Calculated properties

Formula & Space group & System & Functional & Remark & Result & expt. \\
\hline
Ta$_{2}$NbN$_{3}$ & Pmc2$_{1}$ & neutral interstitial boron atom ($\mathrm{B_{i}}$), 24-atom supercell, elemental reference states & WC & doubtful: it includes the strain energy of another functional's geometry & formation energy E$_{f}$ 4.2 eV & - \\
HgZnS$_{2}$O$_{8}$ & Pm & - & SevenNet-l3i5 (machine-learned potential) & - & maximum zone-centre phonon frequency ω$_{max}$ of the modelled cell 1099 cm-1 & - \\
W$_{2}$Mo & Fmmm & - & PET-OMAD-S (machine-learned potential) & - & ΔE$_{f}$ 0.0 eV/atom & - \\
SnGeO4 & I41md & (110) surface, 9.4 Å film & HSE06@PBE & - & electron affinity (EA) 6.3 eV & - \\
zinc-blende ZnS & - & neutral zinc-site vacancy (VZn), 32-atom supercell & DFT-PBEsol & - & average displacement of first-nearest-neighbor atoms away from the defect site -0.084 angstrom; largest displacement of a host atom 0.084 angstrom & - \\
silicon carbide (SiC) & P6$_{3}$/mmc & (10$\bar{1}$0) face, 10.0 Å slab & DFT-PBE & - & D(E) averaged from about 0.2 eV below to about 0.2 eV above E$_{F}$ 0.445 states/eV per atom & - \\
PbSn$_{3}$O$_{8}$ & Cmmm & (100) face, 3.4 Å slab & PBE+D3 & doubtful: it includes the strain energy of another functional's geometry & E$_{surf}$ 1.7 J/m^2 & - \\
WZ aluminum arsenide & - & (11$\bar{2}$0) face, 4.0 Å slab & DFT-r2SCAN & - & ionization potential 6.0 eV & AlAs (F-43m): ionisation energy 6 eV \\
MgCdSe$_{2}$ & I$\bar{4}$2d & (110) face, 10.6 Å slab & DFT-PBEsol & - & ionization potential 6.0 eV & - \\
LiCoO2(11-20) surface & P6_3mc & 5.7 Å thick film & WC & - & computed electronic band gap 0.0 eV & - \\
Pb$_{2}$SeTe & R$\bar{3}$m & (11$\bar{2}$0) face, 4.4 Å slab & DFT-PBE & - & electron affinity (EA) 3.4 eV & - \\
Ta$_{3}$NbV$_{2}$N$_{6}$ & P3 & - & TPSS & - & D(E) averaged from about 0.4 eV below to about 0.4 eV above E$_{F}$ 0.186 states/eV per atom & - \\
Sc & Fm-3m & (111) surface, 8.1 Å film & SCAN & - & vacuum work function 3.8 eV & Sc (hcp, P63/mmc): work function 3.5 eV \\
trigonal GST124 & - & (10$\bar{1}$1) face, 11.2 Å slab & DFT-PBEsol & - & vacuum work function 4.9 eV & - \\
orthorhombic tridymite (silicon dioxide) & C222$_{1}$ & - & DFT-PBE & - & ΔE$_{f}$ -2.8 eV/atom & SiO2 (alpha, P3121): formation enthalpy -910.94 kJ/mol (298 K) \\
Cd$_{4}$Te$_{3}$Se & P$\bar{4}$3m & bismuth at the tellurium position (BiTe), dopant: Bi, 16.7% & DFT-PBE & - & unit-cell parameter a 6.513 angstrom; average bond length at the dopant site (4 nearest neighbors) 2.868 angstrom; change in cell volume per atom 0.902 % & - \\
AgCrTiS$_{4}$ & Imma & - & MACE-MPA-0 (machine-learned potential) & - & atomic volume 20 Å³/atom & - \\
Sc$_{4}$In$_{2}$AlGaN$_{8}$ & Fmm2 & - & DFT-PBEsol & doubtful & CBM effective mass 0.75 mₑ & - \\
sudovikovite (platinum diselenide) & - & free-standing 2D crystal, 3 ML & rVV10 & - & electron affinity (EA) 5.0 eV & - \\
MoMn & Cmmm & (010) face, 16.9 Å slab & WC & doubtful & net spin moment 0.7 μB/atom & - \\
ZrMoS$_{4}$ & P$\bar{6}$m2 & niobium at the molybdenum position (NbMo), dopant: Nb, 11.1% & GFN1-xTB (tight binding) & doubtful: it relaxed to a cell whose proportions differ from the given one's by over 8% & D(E) averaged from about 0.4 eV below to about 0.4 eV above E$_{F}$ 0.348 states/eV per atom & - \\
wurtzite aluminum nitride & - & (10$\bar{1}$0) face, 10.8 Å slab & BLYP & - & ionization potential 5.3 eV & AlN (P63mc): ionisation energy 9.5 eV (air-exposed epitaxial film, unchanged after sputter and anneal, synchrotron ARUPS) \\
KO$_{3}$Cl & Pnma & - & DFT-PBE & - & unit-cell parameter a 13.84 angstrom; b 5.729 angstrom; c lattice constant 4.741 angstrom; density ρ 2.166 g/cc; mean nearest-neighbor separation 1.787 angstrom; shortest nearest-neighbor distance 1.514 angstrom & a = 13.368, b = 5.582, c = 4.65 Å (296 K, diffraction, on the paper's own axes); KO3Cl (monoclinic, P21/m): density 2.32 g/cm³ \\
soda niter (sodium nitrate) & - & - & DFT-r2SCAN & - & unit-cell parameter a 5.063 angstrom; c lattice constant 16.26 angstrom & a = 5.07, c = 16.829 Å (soda niter (calcite type), 298 K, X-ray diffraction) \\